Simulation summary

r²SCAN with HSE06 band edges predicts that Zn vacancy in Li3Zn2SbO6 (space group C2/m) (remark: further charges may be stable) has a ZPL energy for electron capture by the -1 charge state of 3.27 eV, a lattice relaxation energy for electron capture by the -1 charge state of 1.33 eV, an average phonon energy for electron capture in charge state -1 of 58 meV, a lower limit on the Huang–Rhys factor for electron capture by a center of charge -1 of 22.8, a classical CC-diagram barrier to nonradiative electron trapping by a defect of charge -1 of 0.71 eV and a PL peak position for radiative electron capture by the -1 charge state of 1.94 eV.
r²SCAN predicts that the silicon-scandium pair (Si_Ga–Sc_Ga) in gallium(III) nitride (GaN) has an association energy (positive if bound) for Sc_Ga^{0} + Si_Ga^{1+} -> (Sc_Ga–Si_Ga)^{1+} of 0.10 eV.
r²SCAN predicts that the (010) facet of TiW4B6 (space group Cmmm) (top layer B, then W, W, B and B) has an E_surf of 2.69 J/m^2.
r²SCAN gives the (110) facet of Ba4HfTi3O12 (space group I4mm) (top layer half a layer of O, then Ba2HfTiO2, from the bulk band edges) an E_vac − E_CBM of 3.70 eV.
r²SCAN predicts that a small electron polaron in magnesium phosphide (Mg3P2) (space group Ia-3) (remark: no self-trapped carrier was found) has an E_ST of 0.00 eV.
r²SCAN on a learned potential's paths gives Y migration by the vacancy mechanism in Y3PO3 (space group C2/m) (charge: 3, path: the easiest) a migration energy of 1.47 eV.
r²SCAN gives the (010) facet of GdRhIn2 (space group Cmcm) (top layer Gd, then 2 In) an E_surf of 1.01 J/m^2.
r²SCAN with HSE06 band edges gives a sulfur substitutional on oxygen in molybdic oxide (MoO3) (space group Pna2_1) (Wyck. 4a, frac. coords. 0.2 0.29 0.46) (remark: further charges may be stable) a charge-state transition level (4+/3+) referenced to the VBM of 2.35 eV, a charge-state transition level (4+/3+) under the CBM of 0.73 eV, a charge-state transition level (3+/1+) referenced to the VBM of 2.37 eV, a charge-state transition level (3+/1+) under the CBM of 0.71 eV, a charge-state transition level (1+/0) referenced to the VBM of 2.42 eV and a charge-state transition level (1+/0) under the CBM of 0.66 eV.
r²SCAN+rVV10 with HSE06 band edges gives a cesium vacancy in CsGaSe3 (space group P2_1/c) (remark: further charges may be stable) a number of unpaired electrons (q = 0) of 1 and a number of unpaired electrons (q = -1) of 0.00.
HSE06 gives HfTeSe (space group P3m1) a theoretical electronic band gap of a single layer of 0.46 eV.
As measured, BiSb3Te6 (alloy, R-3m) has a band gap of 0.17 eV (FTIR absorption edge). r²SCAN+rVV10 gives BiSb3Te6 (space group R3m) a theoretical energy gap of 0.39 eV.
r²SCAN with HSE06 band edges gives interstitial N in Zn2VN3 (space group Cmc21) (in equilibrium with the phases into which the crystal would decompose) a defect formation energy at mid-gap of 2.85 eV.